Calculated properties

Experiment gives unstrained NaBr (Fm-3m) a longitudinal speed of sound of 3.33 km/s (298 K), a transverse speed of sound of 1.885 km/s (298 K) and a Debye temperature of 224 K (calorimetric, from low-temperature T^3 dependence). Experiment gives unstrained NaBr (NaCl structure, Fm-3m) a C44 of 9.9 GPa (single crystal, 298 K, adiabatic, ultrasonic). Experiment gives unstrained NaBr (cubic, Fm-3m) a Poisson's ratio of 0.26 (polycrystal, 293 K). According to LDA, NaBr in Fm-3m (on the lattice of AgBr) has a C44 of 10.59 GPa, a Voigt-Reuss-Hill Poisson ratio ν$_{VRH}$ of 0.312, an aggregate compressional wave velocity V$_{P}$ of 4.169 km s⁻¹, a polycrystalline transverse sound velocity of 2.180 km s⁻¹ and a Debye temperature (elastic) of 259.9 K.
At the LDA level, LiNbO3-type ZnGeO3 in R3c shows a calculated band gap of 1.30 eV.
At the LDA level, ordered In$_{0.5}$Ga$_{0.5}$Se in R3m (-0.8% (0001) biaxial strain) (remark: without LO-TO splitting) shows a highest-frequency Γ mode without LO–TO splitting of 275 1/cm.
In the lab, CsAuTe (Pmma) shows a volume of 39.55 Å³/atom (diffraction). At the PBEsol level, the cesium gold telluride CsAuTe in Pmma shows an average volume per atom of 38.6 A^3/atom.
At the PBE+D3 level, ordered Mg$_{0.5}$Zn$_{0.5}$Se in R3m shows an orientationally averaged effective hole mass (harmonic average) of 0.311 m_0.
At the PET-OMat-S+D3(BJ) (machine-learned potential) level, a sheet of WSSe (remark: without LO-TO splitting) shows a highest-frequency Γ mode without LO–TO splitting of 417 1/cm.
Experimentally, unstrained Ge2N2O (Cmc21) has a volume of 13.68 Å³/atom (diffraction). At the PBEsol level, Ge$_{2}$N$_{2}$O in Cmc2$_{1}$ (+0.8% (001) biaxial strain) shows an average volume per atom of 14.0 A^3/atom.
According to PBEsol, the lead titanium zirconium oxide Pb$_{3}$TiZr$_{2}$O$_{9}$ in Cmmm has a m$_{e}$* of 0.53 m_0.
In experiments on unstrained SrC2 (I4/mmm), the highest zone-centre phonon is 1850 cm⁻¹ (powder). At the PET-OMAD-S (machine-learned potential) level, tetragonal strontium carbide (+3% [110] uniaxial strain, lateral dimensions fixed) (remark: without LO-TO splitting) shows a highest-frequency Γ mode without LO–TO splitting of 1855 1/cm.
As measured, unstrained HgSe (F-43m) has a volume of 28.15 Å³/atom (diffraction). According to PBE+D3(BJ), cinnabar-type mercury selenide in P3$_{2}$21 (+0.75% (0001) biaxial strain) has an average volume per atom of 26.1 A^3/atom.
At the GW (G0W0@PBE) level, Na$_{2}$BiSbO$_{6}$ in R3 shows a calculated direct gap E$_{g}$,dir of 3.402 eV.
According to PBEsol, SnHgSTe in R3m (remark: doubtful: it includes the strain energy of another functional's geometry) has an E$_{form}$ of -0.07 eV/atom.